Simulation summary

Ti6AlGa2N3 [C2/m] / HISS+SOC / calculated band gap: 0.0 eV
LaCoPtSi$_{2}$ [P4/nmm], with the lattice vectors of LaIrPtSi$_{2}$ / LDA / calculated band gap: 0.0 eV
HgB$_{2}$GeO$_{6}$ [R$\bar{3}$] / rSCAN / calculated band gap: 2.7 eV
Ca2MnS3 [C2/m], at 4 GPa / PBEsol+DMFT / calculated band gap: 2.4 eV
CaAu$_{2}$SiSe$_{4}$ [I222] / DD-r²SCANH / calculated band gap: 2.7 eV
Te2SeSO8 [Cm, #8] / HSE06 / calculated band gap: 4.2 eV
monoclinic Cu2SiS3 [Cc], +5.4% shear strain between [100] and [010] / r2SCAN / calculated band gap: 1.6 eV; vs lab value: unstrained Cu2SiS3 (Cc): band gap = 2.56 eV (powder)
C8H26In2N4 [P-1] / HSE06+D3 / calculated band gap: 4.1 eV
AlNbO4 [Cmcm], on the lattice of AlVO4 / GW (G0W0 from r²SCAN) / calculated band gap: 5.8 eV
ordered NbPtSe$_{2.5}$Te$_{1.5}$ [P3m1] / PBEsol+DMFT / calculated band gap: 0.0 eV
MnO$_{4}$ [P2/m], ferromagnetic (010) planes stacked antiferromagnetically / HSE06+D3(BJ) / calculated band gap: 0.0 eV
BeHg$_{3}$S$_{4}$ [P$\bar{4}$3m] / HISS / calculated band gap: 1.8 eV
CdAt$_{2}$ [R$\bar{3}$m] / LDA / calculated band gap: 1.2 eV
AuCu$_{2}$GaS$_{4}$ [I$\bar{4}$2m] / PBEsol / calculated band gap: 0.0 eV
B$_{5}$N$_{3}$As$_{2}$ [Cm], (001) plane strained biaxially by +2%, remaining dimensions unchanged / v2-sregTM / calculated band gap: 0.3 eV
LiTaTe2 [P63/mmc] / PBEsol / calculated band gap: 0.6 eV